DFT-PBEsol predicts that lutetium disilicate (Lu2Si2O7) [C2/m, No. 12] has an average distance d_avg from Lu to the 6 nearest atoms of 2.220 angstrom.
DFT-PBE gives Al3 Co1 Fe1 [Cm, No. 8] a mean atomic volume of 13 Å³ per atom.
DFT-PBEsol predicts that a Bi2 Ca1(001) slab [Cmcm, No. 63] (9.0 Å film) has an electron work function of 3.6 eV.
DFT-PBE predicts that C1 Ge5 Si5 Sn1 [Cm, No. 8] has an E_f of 0.2 eV atom⁻¹.
DFT-PBEsol predicts that a B2 ruthenium monoaluminide(110) slab (6.3 Å film) has an average DOS within approximately ±0.2 eV of the Fermi level of 0.952 states/eV per atom.
DFT-PBE gives a Cs2 Rb1(010) slab [Fmmm, No. 69] (15.1 Å film) an electron work function of 2.1 eV.
DFT-PBE predicts that the (001) surface of reidite (zirconium(IV) silicate) [I41/a, No. 88] (5.3 Å film) has an E_surf of 0.8 J/m^2.
vdW-DF-cx predicts that Co1 H4 Ni3 [Pm-3m, No. 221] (remark: doubtful: it includes the strain energy of another functional's geometry) has an enthalpy of mixing ΔH_mix from the Fm-3m end members NiH and CoH of 28.79 meV per atom.
DFT-r2SCAN gives ordered Cd0.5Hg0.5S0.5Te0.5 [P3m1, No. 156] a length of lattice vector a of 4.414 angstrom, a c lattice constant of 14.42 angstrom, a theoretical density of 6.453 g/cm3, a ⟨dNN⟩ of 2.651 angstrom and an average distance d_avg from Hg to the 4 nearest atoms of 2.748 angstrom.
RPBE gives copper incorporated on the nickel sublattice in Ni1 Pd1 Pt2 Si4 [Pm, No. 6] (1 in 4) an average DOS within approximately ±0.4 eV of the Fermi level of 0.294 states/eV per atom.
PBE+D3(BJ) gives a sheet of C1 O2 V2 [I-4m2, No. 119] (2 layers) a magnetization M of 0.2 μB per atom.
DFT-PBE predicts that the neutral silicon vacancy (site 2 of 2) in ordered Ge0.25Si0.75O2 [C2/m, No. 12] (36-atom cell) (remark: doubtful: the moment doesn't fit the electron count, so bands are partly filled on this k-mesh) has a net spin magnetization integrated over the cell of 3.476 μB and a largest atomic spin magnetic moment of 0.402 μB.
SevenNet-0 (machine-learned potential) gives an ordered CuIn0.5Ga0.5O2(11-20) slab [P-3m1, No. 164] (8.0 Å film) an E_surf of 0.6 J/m^2.
RPBE gives bcc Fe [Im-3m] an average DOS within approximately ±0.2 eV of the Fermi level of 0.950 states/eV per atom, a Fermi-surface average of vF of 3.868 10⁵ m/s, a spin polarization P close to the Fermi level of 41.50 % and a largest atomic spin magnetic moment of 2.247 μB. As measured, it has an ordered moment of 2.18 μB (for Fe, net of 3d and 4s parts, neutron diffraction).
PBE+D3 gives a sheet of S1 Se1 Sn1 [P3m1, No. 156] (3 layers) (remark: doubtful) an IP of 6.0 eV.
DFT-PBEsol gives ordered CdTe0.375S0.125Se0.5 [R3m, No. 160] (remark: doubtful: the gap is so narrow that the bands may be inverted) an electron band mass of 0.04 m_e.
DFT-PBEsol gives C substituting for N (next to 2 Sc and 4 Y) in YScN2 [C2/m] (25% C) (remark: doubtful) a net spin magnetization integrated over the cell of 0.133 μB and a largest atomic spin magnetic moment of 0.041 μB.
DFT-PBEsol gives Al1 Ga1 In4 N6 [Cm, No. 8] a vL (polycrystal) of 6.209 km/s, a speed of sound (shear waves, polycrystal) of 3.312 km/s and an elastic Debye temperature θD of 459.8 K.
DFT-PBE predicts that a neutral ruthenium-on-aluminum antisite in Al1 Nb1 Ru2 [Fm-3m, No. 225] (32-atom cell, from the pure elements) has a ΔEf of 3.3 eV.
PET-OMat-S+D3(BJ) (machine-learned potential) predicts that an ordered In0.5Ga0.5P0.5As0.5(11-20) slab [R3m, No. 160] (8.3 Å film) has an E_surf of 0.8 J/m^2.
PBE+D3(BJ) gives a sheet of S2 Se2 Sn1 Ta1 [Pm, No. 6] (2 layers) an average DOS within approximately ±0.2 eV of the Fermi level of 0.380 states/eV per atom.
LDA+SOC predicts that a sheet of Mo1 Re1 S4 [Pm, No. 6] (1 layer) has an electron work function of 4.8 eV.
DFT-HSE06 gives Ga1 In2 N6 Sc3 [Pm, No. 6] a computed band gap of 2.7 eV.
DFT-PBEsol predicts that Ge2 Mg1 Sc1 [Amm2, No. 38] has a mean atomic volume of 19 Å³ per atom.
PET-OMAD-S+D3(BJ) (machine-learned potential) gives cubic boron monoarsenide a mean atomic volume of 13 Å³ per atom. In experiments on it, the volume is 13.63 Å³/atom (diffraction).
DFT-PBE predicts that gallium incorporated on the silicon sublattice (site 3 of 3) in C2 Si1 Zr1 [P3m1, No. 156] (1 in 9) has a substitutional energy of 1.8 eV.
DFT-r2SCAN gives the (010) surface of PdSe2 [Pa-3] (6.4 Å film) a CBM depth below vacuum of 5.2 eV. As measured, PdSe2 (Pbca) has an electron affinity of 4.35 eV (nanostructure, 10.5 nm thick nanosheet).
DFT-PBEsol gives the (11-20) surface of MgAl2Si2 [P-3m1] (4.1 Å film) a computed Eg^dir of 0.665 eV.
optB88-vdW gives neutral hydrogen in an interstitial position in ordered Ge0.125Si0.875 [R3m, No. 160] (under +1% of biaxial strain in the (0001) plane ({111} on the underlying cubic axes), 32-atom cell, from the pure elements) (remark: doubtful: it includes the strain energy of another functional's geometry) a ΔEf of 1.7 eV.
DFT-PBEsol gives Ge1 Hf1 O8 Si2 [Pmmm, No. 47] a harmonic mean of the directional hole effective masses of 1.742 m_e.
PET-OMat-S (machine-learned potential) predicts that a neutral Zr vacancy in SrZrN2 [R-3m] (28-atom cell, from the pure elements) has a ΔEf of 10.4 eV.
MACE-MPA-0 (machine-learned potential) gives a scheelite-type hafnium germanate(001) slab (10.6 Å film) an E_surf of 0.9 J/m^2.